According to r²SCAN, an Ag substitutional on Ti (site 3 of 3) in rhombohedral tantalum titanium carbide Ta4Ti3C7 (R3m) (x_Ag = 11.1%) has an a of 3.135 Å, a unit-cell edge length c of 53.65 Å, a mean distance between the dopant and its 6 nearest neighbours of 2.356 Å and a change in average atomic volume of 1.431 %.
According to PBEsol, Ta substituting for Sc in ScCo2Sn (Fm-3m) (1 in 8) has an a of 6.119 Å, a mean distance between the dopant and its 8 nearest neighbours of 2.575 Å and a change in average atomic volume of 0.031 %.
At the r²SCAN level, Si substituting for Ge in Rh3Ge2 (P-3m1) (1 in 12) shows an a of 4.063 Å, a unit-cell edge length c of 5.208 Å, a mean distance between the dopant and its 8 nearest neighbours of 2.487 Å and a change in average atomic volume of -0.646 %.
At the r²SCAN level, a Zn substitutional on Ge in L12 Ni3Ge (Pm-3m) (on 1 of 8 sublattice sites) shows an a of 3.532 Å, a mean distance between the dopant and its 12 nearest neighbours of 2.506 Å and a change in average atomic volume of -0.067 %.
At the PBEsol level, MoFe2B4 (Immm) shows an a of 2.963 Å, a lattice parameter b of 3.069 Å, a unit-cell edge length c of 12.52 Å, a theoretical density of 7.316 g/cc, a mean nearest-neighbor separation of 1.934 Å and a shortest interatomic distance of 1.780 Å. Experimentally, it has a = 2.987, b = 3.097, c = 12.75 Å (single crystal, 293 K, single-crystal X-ray diffraction, on the paper's own axes).
According to PBEsol, a Zn substitutional on Al (site 2 of 4) in monoclinic Al2PN (Cm) (x_Zn = 5.56%) has an a of 6.051 Å, a lattice parameter b of 10.39 Å, a unit-cell edge length c of 5.575 Å, a mean distance between the dopant and the closest atom of 1.989 Å and a change in average atomic volume of -0.048 %.
According to r²SCAN, Cl substituting for Br in Ba2H3Br (P-3m1) (1 in 9) has an a of 4.454 Å, a unit-cell edge length c of 7.588 Å, a mean distance between the dopant and its 14 nearest neighbours of 3.568 Å and a change in average atomic volume of -0.578 %.
At the r²SCAN level, VRu3 (P63/mmc) shows an a of 5.419 Å, a unit-cell edge length c of 4.223 Å, a theoretical density of 10.95 g/cc, a mean nearest-neighbor separation of 2.612 Å and a shortest interatomic distance of 2.612 Å.
According to r²SCAN, a Cl substitutional on O (next to 2 Ir) in cubic yttrium iridium oxide Y2Ir2O7 (Fd-3m) (on 1 of 28 sublattice sites) has an a of 10.24 Å, a mean distance between the dopant and its 2 nearest neighbours of 2.199 Å and a change in average atomic volume of 2.515 %.
At the r²SCAN level, Sr5Al6 (P-6m2) shows an a of 5.856 Å and a unit-cell edge length c of 10.75 Å.
At the r²SCAN level, tetragonal intermetallic SrRhNiGa2 (I-4m2) shows an a of 4.157 Å, a unit-cell edge length c of 10.79 Å, a theoretical density of 6.923 g/cc, a mean nearest-neighbor separation of 2.592 Å and a shortest interatomic distance of 2.419 Å.
According to r²SCAN, orthorhombic intermetallic Hf2Au8Zn (Immm) has an a of 4.721 Å, a lattice parameter b of 6.597 Å, a unit-cell edge length c of 12.73 Å, a theoretical density of 16.73 g/cc, a mean nearest-neighbor separation of 2.702 Å and a shortest interatomic distance of 2.539 Å.
According to r²SCAN, cubic intermetallic VWMoRu (F-43m) has an a of 6.156 Å, a theoretical density of 12.29 g/cc, a mean nearest-neighbor separation of 2.666 Å and a shortest interatomic distance of 2.666 Å.
According to r²SCAN, a Zn substitutional on Si (site 3 of 3) in orthorhombic calcium rhodium platinum silicide Ca2RhPt3Si4 (C222) (on 1 of 12 sublattice sites) has an a of 5.827 Å, a lattice parameter b of 5.834 Å, a unit-cell edge length c of 10.12 Å, a mean distance between the dopant and its 5 nearest neighbours of 2.560 Å and a change in average atomic volume of 0.908 %.
At the r²SCAN level, rhombohedral intermetallic Pt2CuZn (R-3m) shows an a of 2.789 Å and a unit-cell edge length c of 25.02 Å.
According to r²SCAN, a Ge substitutional on Al (site 2 of 3) in tetragonal intermetallic SrGa2Al6 (P4/mmm) (on 1 of 24 sublattice sites) has an a of 4.149 Å, a unit-cell edge length c of 9.800 Å, a mean distance between the dopant and its 12 nearest neighbours of 2.908 Å and a change in average atomic volume of 0.261 %.
At the r²SCAN level, triclinic intermetallic Ti2Al5 (P-1) shows an a of 2.890 Å, a lattice parameter b of 6.255 Å and a unit-cell edge length c of 6.996 Å.
According to PBEsol, a (110)-cut slab of intermetallic WIr2Al (film thickness ~10 Å) has an a of 4.001 Å, a lattice parameter b of 7.012 Å, a mean nearest-neighbor separation of 2.570 Å and a thickness d from the bottommost to the topmost atom of 8.590 Å.
According to r²SCAN, Zn substituting for Ag in Fe2AgS3 (Cmce) (1 in 4) has an a of 10.62 Å, a lattice parameter b of 6.281 Å, a unit-cell edge length c of 12.72 Å, a mean distance between the dopant and its 4 nearest neighbours of 2.364 Å and a change in average atomic volume of -1.782 %.
At the r²SCAN level, KCaBrI2 (P21/m) shows an a of 8.970 Å, a lattice parameter b of 4.640 Å, a unit-cell edge length c of 10.26 Å, a theoretical density of 3.275 g/cc, a mean nearest-neighbor separation of 3.026 Å and a β angle of the conventional unit cell of 101.2 degrees.
According to r²SCAN, tetragonal intermetallic BaPtIn3 (P4/nmm) has an a of 4.859 Å and a unit-cell edge length c of 11.44 Å.
According to r²SCAN, a N substitutional on O (3-fold site) in rhombohedral Na2MnTeO6 (R3) (on 1 of 24 sublattice sites) (remark: doubtful) has an a of 5.118 Å, a unit-cell edge length c of 15.89 Å, a mean distance between the dopant and its 2 nearest neighbours of 1.936 Å and a change in average atomic volume of 0.479 %.
At the r²SCAN level, monoclinic intermetallic SrLa2Ag2Al7 (C2/m) shows an a of 9.905 Å, a lattice parameter b of 5.719 Å and a unit-cell edge length c of 9.622 Å.
At the r²SCAN level, orthorhombic ruthenium silicide Ru2Si (Pnma) shows an a of 5.263 Å, a lattice parameter b of 4.004 Å, a unit-cell edge length c of 7.395 Å, a theoretical density of 9.814 g/cc, a mean nearest-neighbor separation of 2.442 Å and a shortest interatomic distance of 2.439 Å. Measurements on it find a density of 9.75 g/cm³ (orthorhombic).